Calculated properties

When a C-on-N substitution in Zr3InN2 [P63/mmc] (1 in 12) is calculated with LDA (remark: doubtful: it includes the strain energy of another functional's geometry), the substitutional energy is 2.3 eV.
When an AgHgSI(010) slab [P212121] (7.6 Å film) is calculated with LDA, the valence band maximum below the vacuum level is 6.0 eV.
When Fe3B4 [Immm] is calculated with GAM, the D(E) averaged from about 0.2 eV below to about 0.2 eV above E_F is 0.577 states/eV per atom, the spin polarization P close to the Fermi level is -46.54 % and the maximum atom-resolved spin moment is 1.670 μ_B.
When the (001) surface of Y2GeSb [Cmcm] (6.1 Å film) is calculated with HSE06, the D(E) averaged from about 0.2 eV below to about 0.2 eV above E_F is 0.437 states/eV per atom.
When a Se-on-C substitution in MgC2 [P42/mnm] (1 in 32) is calculated with GW (G₀W₀@r²SCAN) (remark: doubtful), the calculated max. energy gap near E_F is 1.784 eV.
When Pd5AuCu2 [I4/mmm] is calculated with HSE06, the B_0 is 157 GPa.
We ran HSE06 on a Se-on-Ge substitution in chalcopyrite ZnGeP2 (10% Se) and found that its calculated max. energy gap near E_F is 1.073 eV and its calculated occupied-unoccupied gap is 1.073 eV. Experimentally, undoped ZnGeP2 (chalcopyrite, I-42d) has a band gap of 2.2 eV (0 K, direct).
When an YAg8(110) slab [I4/mmm] (6.2 Å film) is calculated with r²SCAN+D3(BJ), the E_vac − E_F is 4.2 eV.
We ran r2SCAN on a Ta-on-Hf substitution (site 4 of 4) in Hf7C3 [R-3m] (1 in 28) and found that its lattice parameter along the a axis is 3.246 Å, its lattice constant c is 54.91 Å, its average of the 3 shortest interatomic distances from the doping site is 2.196 Å and its relative change in volume per atom is -0.626 %.
When a neutral Pb-site vacancy in Pb2CdSnSe4 [R-3m] (32-atom cell) is calculated with PBEsol, the calculated max. energy gap near E_F is 0.294 eV and the calculated occupied-unoccupied gap is 0.135 eV.
When ZnCuSn2O6 [R3] is calculated with LDA, the magnetic moment per atom is 0.1 μB/atom.
When a Cu-on-Mg substitution in Mg2InCr3S8 [R-3m] (1 in 4) is calculated with r2SCAN (remark: not the ground state), the lattice parameter along the a axis is 7.199 Å, the lattice constant c is 18.09 Å, the average of the 4 shortest interatomic distances from the doping site is 2.347 Å and the relative change in volume per atom is -2.097 %.
When a LiMgCl2Br(001) slab [P21/m] (9.0 Å film) is calculated with r²SCAN+rVV10, the γ_surf is 0.4 J m-2.
We ran HISS on VNbO4 [Pmma] and found that its maximum atom-resolved spin moment is 1.318 μ_B.
When a LaFe2Si(11-20) slab [R-3m] (8.1 Å film) is calculated with HSE06 (remark: doubtful: it includes the strain energy of another functional's geometry), the γ_surf is 1.2 J m-2.
We ran PBEsol+DMFT on a Ti5V3C2N2(010) slab [Cm] (6.8 Å film) and found that its max. long-lived d moment (PM state) is 1.055 μ_B, its largest unscreened (instantaneous) d-shell local moment is 2.137 μ_B and its mass enhancement factor is 1.493.
We ran OFR2 on a neutral Sc-on-Zr antisite defect in ScZr2InN [P4/mmm] (30-atom cell, from the pure elements) (remark: doubtful: it includes the strain energy of another functional's geometry) and found that its defect formation enthalpy ΔH_f is -0.5 eV.
We ran PBEsol on a SrAu2P(100) slab [I-4m2] (4.3 Å film) and found that its E_vac − E_F is 3.6 eV.
When the (001) surface of VW5Mo6 [Immm] (6.6 Å film) is calculated with PBEsol, the calculated VBM–CBM gap is 0.0 eV.
When Ta substituting for Nb in TiNb2Mo3 [P4/mmm] (1 in 8) is calculated with optB88-vdW, the D(E) averaged from about 0.4 eV below to about 0.4 eV above E_F is 1.049 states/eV per atom.
When Hf3ZrTi2Ge3 [Amm2] is calculated with rVV10, the D(E) averaged from about 0.4 eV below to about 0.4 eV above E_F is 0.653 states/eV per atom.
We ran LDA on Sr3Ta2O8 [R-3m] and found that its ΔH_f is -3.3 eV/atom.
When CsCl-type RhGa is calculated with r2SCAN, the ΔH_f is -0.7 eV/atom. Experimentally, it has a formation enthalpy of -146.4 kJ/mol, or -0.7587 eV/atom (powder, high-temperature direct synthesis calorimetry).
When a RbHoS2(11-20) slab [R-3m] (4.0 Å film) is calculated with r2SCAN (remark: not the ground state), the γ_surf is 0.5 J m-2.